monoclinic ordered Hf0.75Ti0.25N (space group P21/m), (100) in-plane biaxial strain of -2.4%; PBEsol; volume 10.6 Å^3/atom
tetragonal lead titanium tantalum oxide (Pb2TiTaO6) (space group P4/mmm); LDA (remark: doubtful); net magnetic moment μ 0.00 μB/atom
Ti4CN3 (space group Pmmm), at 12 GPa; PBEsol; average DOS within approximately ±0.4 eV of the Fermi level 0.341 states/eV per atom
trigonal ordered Na0.5Li0.5S (space group P3m1), (0001) in-plane biaxial strain of +0.5%; PBEsol (remark: doubtful: the differences between the cells may be largely numerical noise or rounding); directional harmonic mean hole mass ⟨1/m_h*⟩⁻¹ 1.320 m_0
AlSi2NbO8 (space group I-4m2); RPBE (remark: doubtful: it includes the strain energy of another functional's geometry); E_f -2.37 eV per atom
trigonal Co-Pd compound Co3Pd (space group P-3m1), ε_[0001] = +1.5%, uniaxial; MEAM (force field); strain energy 2.347 meV per atom; axial stress under uniaxial loading (tensile positive) 4.112 GPa
monoclinic hafnium titanium iridium silicide (HfTiIr2Si4) (space group Pm), ε_[010] = -2%, uniaxial; r²SCAN; average DOS within approximately ±0.2 eV of the Fermi level 0.494 states/eV per atom; strain energy 2.767 meV per atom; axial stress under uniaxial loading (tensile positive) -2.929 GPa
GaAl2Sb3 (space group P3m1); GW (G0W0@PBE); computed smallest direct gap 1.003 eV
cubic titanium palladium platinum germanide (Ti4PdPt3Ge4) (space group P-43m); GLLB-SC; computed bandgap 1.24 eV
fcc Co, (001) in-plane biaxial strain of -2.4%; PBEsol; volume 10.2 Å^3/atom [experiment: unstrained Co (Fm-3m): volume 11.17 Å³/atom (diffraction)]
barium indium telluride (BaIn2Te4), atomically thin sheet, using the BaBi2Te4 cell parameters; PBE0@PBE; IP 6.51 eV
trigonal Pb2SnSe2Te (space group P3m1), at 1.5 GPa; PBE; volume 30.0 Å^3/atom